When the (110) surface plane of TiRuTe (F4̄3m, no. 216) (4.3 Å thick film) is calculated with WC, the ionization potential is 4.02 eV.
When a free-standing 2D crystal of 3R-molybdenum disulfide (2L) is calculated with optB86b-vdW (remark: doubtful), the ionization potential is 5.58 eV. Experimentally, MoS2 (2H monolayer, P63/mmc) has an ionisation energy of 6.02 eV (monolayer, UPS).
We ran DFT (PBEsol) on the (112̄0) surface plane of GaAlN₂ (R3m, no. 160) (9.4 Å thick film) and found that its ionization potential is 5.74 eV.
When a free-standing 2D crystal of ferric chloride is calculated with DFT (PBE), the ionization potential is 7.28 eV.